Simulation summary

Calculations on MgCu$_2$Ge (Fm$\bar{3}$m) with LDA (VWN) yield a near-Fermi-level density of states (DOS, window half-width ≈ 0.2 eV) of 0.268 states/eV per atom and a ⟨v$_F$⟩ of 7.616 10⁵ m/s.
With HSE06 hybrid DFT, we obtain for pyrite FeS2 (Pa-3) (at 15 GPa) a calculated E$_g$^dir of 1.745 eV.
With DFT (PBEsol), we obtain for NbRuRhAl (P4mm) a formation energy from the elements of -0.62 eV atom⁻¹.
With DFT (PBEsol), we obtain for AlAs a m$_h$* (harmonic average over directions) of 0.232 m_0.
With rSCAN, we obtain for InAl$_3$P$_4$ (P$\bar{4}$m2) (lattice fixed to that of InGa$_3$P$_4$) a calculated E$_g$^dir of 1.884 eV.
Calculations on Al$_2$AsP (R$\bar{3}$m) with DFT (PBEsol) yield a near-Fermi-level density of states (DOS, window half-width ≈ 0.2 eV) of 0.319 states/eV per atom, a ⟨v$_F$⟩ of 7.173 10⁵ m/s, a shear modulus (VRH average) of 49.40 GPa, an isotropic Young's modulus in the Voigt–Reuss–Hill (VRH) scheme of 126.9 GPa, an elastic stiffness coefficient c$_{11}$ of 162.0 GPa and an elastic stiffness coefficient c$_{12}$ of 62.97 GPa.
Calculations on Heusler MgNi$_2$In with DFT (PBEsol) yield an elastic stiffness coefficient c$_{44}$ of 88.21 GPa and a Poisson's ratio (Hill) of 0.340.
Calculations on GaBPSb (P3m1) with DFT (PBEsol) (remark: without LO-TO splitting) yield a highest Γ-point phonon frequency of 669 cm^-1.
With GW (G₀W₀@PBE), we obtain for cubic CdSe (F$\bar{4}$3m) a calculated E$_g$^dir of 1.289 eV. Experimentally, CdSe (F-43m) has a band gap of 1.7 eV (sphalerite, 300 K, direct).
Calculations on alpha-Sn ((110) in-plane biaxial strain of +0.75%) with PET-OMAD-S (machine-learned potential) yield an atomic volume of 35.1 Å³ per atom. Experiment gives unstrained Sn (Fd-3m) a volume of 34.19 Å³/atom (diffraction).
With PET-OMat-S (machine-learned potential), we obtain for TaNbC (P3m1) (superlattice with 1/1 periodicity) an atomic volume of 14.1 Å³ per atom.
Calculations on L10 NiCu (P4/mmm) with DFT-LDA (remark: doubtful: it includes the strain energy of another functional's geometry) yield a formation energy from the elements of 0.04 eV atom⁻¹.
Calculations on SrTl (Pm-3m) with DFT (PBE) yield an elastic stiffness coefficient c$_{44}$ of 20.63 GPa, a Poisson's ratio (Hill) of 0.240, a longitudinal sound speed in the polycrystalline material of 2.553 km s⁻¹, a transverse wave speed c$_T$ in a polycrystalline solid of 1.493 km s⁻¹ and a θ$_D$^el of 150.3 K.
Calculations on Ca$_2$AsCl (R$\bar{3}$m) with DFT (PBEsol) yield an atomic volume of 25.8 Å³ per atom.
Calculations on antifluorite Li2S (Fm-3m) with SevenNet-0 (machine-learned potential) yield an atomic volume of 15.6 Å³ per atom. When it is measured, the volume is 15.62 Å³/atom (diffraction).
With GLLB-SC, we obtain for rock-salt SrTe (Fm-3m) (+1.2% biaxial strain in the (110) plane) a m$_h$* (harmonic average over directions) of 0.419 m_0.